Crystal  Space group  lab value  Method  Remark  Computed electronic band gap [eV]
NaLa2IrO6  P21/c  -  r²SCAN  -  0.20
Si3N4  No. 215  Si3N4 (amorphous): band gap 5.0 eV (stoichiometric)  r²SCAN  -  3.32
CoPd2Te2  No. 166  -  r²SCAN  -  0.00
ScTiRh2  Fm-3m  -  r²SCAN  -  0.00
Na2O  No. 62  -  HSE06  -  3.49
CdInIrS4  No. 74  -  HSE06  -  1.53
PbZrO4  No. 88  -  HSE06  -  2.97
Lu2Cu2Se3S  No. 4  -  HSE06  -  1.94
KAgS  Cmcm  -  r²SCAN  -  2.43
BrCl  No. 2  -  HSE06  -  2.30
La2Cu2In  No. 127  -  r²SCAN  -  0.00
GdOI  P4/nmm  -  r2SCAN+rVV10  -  3.50
Au3O2(CO3)  No. 12  -  HSE06  -  1.58
K2BiO2Cl  P2/c  -  HSE06+D3  -  2.96
RaCdSiTe4  No. 23  -  HSE06+D3  -  1.36
CsNa2BSe3  No. 59  -  HSE06  -  2.87
HgPt2I6  P-1  -  r2SCAN+rVV10  -  1.12
BaInGa  P63mc  -  r²SCAN  -  0.00
half-Heusler HoPtBi  -  -  PBE  4f levels left out  0.00
ErSbTe3  No. 160  -  HSE06  4f levels left out  1.06
Li4BaSrTe4  No. 123  -  HSEsol  -  1.89
Zn7In11Ge7P25  No. 1  -  HSE06  -  1.76
TlHg2SbTe4  No. 166  -  HSE06  -  0.65
Pa2Mo2O11  R-3m  -  r²SCAN  -  3.51
LiAg3Sn2Te4  No. 99  -  HSEsol  -  0.12
Na2CaS2  No. 60  -  HSE06  -  3.77
SrAg2SiS4  No. 23  SrAg2SiS4 (tetragonal Ag2BaGeS4 type, I-42m): band gap 2.08 eV (powder, diffuse reflectance)  HSE06  -  1.71
Ag2PS3  C2/m  -  r2SCAN+D4  -  1.83
AgBiP2Se6  No. 148  band gap 1.6 eV (an indirect gap, at 20 K, by optical transmission, on a thin flake)  HSE06  -  2.08
TlZnPS4  No. 23  -  HSE06  -  3.47
LiMgPdSb  No. 216  -  HSE06  -  0.00
Hf2Os2Ir4B  No. 123  -  r²SCAN  -  0.00